formula & space group & case & method & remark & result & measured \\
\hline
AgPtCuAl$_5$ & #99 & uniaxial strain ε = -0.75% along [001] & TM & - & density of states within about 0.2 eV of the Fermi level 0.302 states/eV per atom & - \\
C$_8$H$_8$OS$_2$ & #2 & +1.5% equibiaxial strain in (001), other strain components zero & MACE-MPA-0+D3(BJ) (machine-learned potential) & doubtful: it relaxed to a cell whose proportions differ from the given one's by over 8% & energy relative to the unstrained cell 0.562 meV/atom; mean in-plane stress, positive in tension 0.534 GPa & - \\
ZrTa$_2$Se$_4$Te$_2$ & #156 & - & rev-vdW-DF2 & - & computed band gap 0.00 eV & - \\
potassium molybdate (K$_2$MoO$_4$) & #227 & - & DFT (PBEsol) & - & formation energy -2.10 eV/atom & K2MoO4 (C2/m): formation enthalpy = -1498.7 kJ/mol (298 K) \\
C$_4$H$_5$ClN$_2$O$_4$ & #14 & pressurized to 1.5 GPa & revPBE0 & - & computed smallest direct gap 5.598 eV & - \\
B4Al3Sb4As3 & Imm2 & - & r2SCAN meta-GGA & - & volume 20.3 Å³/atom & - \\
In$_2$Ga$_2$P$_3$As & #160 & - & HSE12s & - & computed band gap 1.37 eV & - \\
Al$_2$Ge$_2$O$_7$ & #15 & - & rigid-ion Morse (force field) & - & volume 11.4 Å³/atom & volume = 11.39 Å³/atom (diffraction) \\
C16H10HgN4O2 & P-1 & at 3 GPa & rVV10 & - & volume 9.1 Å³/atom & C16H10HgN4O2 (P-1) at ambient pressure: volume = 10.44 Å³/atom (85 K, diffraction) \\
MgZn$_4$S$_3$Se$_2$ & #44 & - & DFT (PBEsol) & - & mean electron effective mass 0.15 m_e & - \\
Th$_4$N$_2$Bi$_2$SO & #21 & ε$_{biax}$ = +0.5% in the (100) plane & r2SCAN meta-GGA & - & energy relative to the unstrained cell 0.501 meV/atom; mean in-plane stress, positive in tension 0.808 GPa & - \\
CrFe$_2$Ni$_5$ & #139 & ε$_{biax}$ = -3% in the (001) plane & r2SCAN meta-GGA & doubtful: it relaxed to a cell whose proportions differ from the given one's by over 8% & volume 11.2 Å³/atom & - \\
Ti7Fe4Co2 & C2/m & at 3 GPa & DFT (PBEsol) & - & volume 12.9 Å³/atom & - \\
Sn$_2$MnTe$_4$ & #12 & uud state & N12-SX & - & largest spin moment on one atom 3.828 μB & - \\
NbNi2Si2 & I4/mmm & - & WC & - & density of states within about 0.2 eV of the Fermi level 0.606 states/eV per atom & - \\
indium(I) selenide (In$_2$Se) & #42 & pressurized to 1.5 GPa & PET-OMat-S (machine-learned potential) & - & volume 27.7 Å³/atom & - \\
TiMo$_3$S$_6$Te$_2$ & #156 & ε$_{biax}$ = +0.8% in the (0001) plane & r²SCAN+D3(BJ) & - & lattice constant a 3.323 Å; lattice constant c 25.09 Å; density 5.420 g/cm³; mean distance to the nearest neighbour 2.472 Å; shortest distance from Te to its first shell of neighbours 2.705 Å; longest distance from Te to its first shell of neighbours 2.710 Å & - \\
C$_7$H$_5$BrS$_2$ & #4 & - & r²SCAN+D3(BJ) & - & volume 13.3 Å³/atom & - \\
CsK$_2$I$_3$ & #164 & - & DFT (PBEsol) & without LO-TO splitting & highest zone-center phonon frequency 123 cm-1 & - \\
Ti$_4$N$_2$O$_5$ & #108 & - & MACE-MPA-0 (machine-learned potential) & without LO-TO splitting & highest zone-center phonon frequency 666 cm-1 & - \\
AgGaSe2 & Ibam & - & sX-LDA & - & mean electron effective mass 0.35 m_e & - \\
Pb$_2$Sc$_2$O$_5$ & #55 & pressurized to 6 GPa & HSE06 hybrid DFT & - & computed band gap 2.58 eV & - \\
Ru$_2$NiCu$_5$ & #156 & - & r²SCAN+rVV10 & doubtful: it includes the strain energy of another functional's geometry & formation energy 0.17 eV/atom & - \\
VMn$_4$Mo$_5$ & #123 & - & r2SCAN meta-GGA & doubtful: a missing or small moment may come from starting with too little spin, or none & lattice constant a 2.993 Å; lattice constant c 14.90 Å; density 9.338 g/cm³; mean distance to the nearest neighbour 2.585 Å & - \\
Rh$_4$NiCu$_5$ & #156 & +1% equibiaxial strain in (0001), other strain components zero & DFT (PBEsol) & doubtful & density of states within about 0.2 eV of the Fermi level 1.080 states/eV per atom & - \\
Ba6Se4S & C2/m & +1% biaxial strain in the (100) plane & r2SCAN meta-GGA & - & volume 39.7 Å³/atom & - \\
LaGaAsBi & #20 & - & revTPSS & doubtful & density of states within about 0.2 eV of the Fermi level 0.055 states/eV per atom & - \\
Mn2Ge & P63/mmc & +2.25% biaxial strain in the (0001) plane, other dimensions held & DFT (PBEsol) & - & net magnetic moment 1.47 μB/atom & - \\
Co$_7$Al & #225 & ε$_{biax}$ = +2.25% in the (001) plane & PET-OMat-S (machine-learned potential) & - & volume 11.2 Å³/atom & - \\
KNa$_2$YCl$_6$ & #146 & - & MACE-MPA-0 (machine-learned potential) & - & formation energy -2.17 eV/atom & - \\
SrAg$_2$Hg$_6$ & #71 & at the lattice parameters of SrMg$_2$Hg$_6$ & DFT (PBEsol) & - & density of states within about 0.2 eV of the Fermi level 0.379 states/eV per atom & - \\
GaBPAs & R3m & - & HSE06 hybrid DFT & without LO-TO splitting & highest zone-center phonon frequency 732 cm-1 & - \\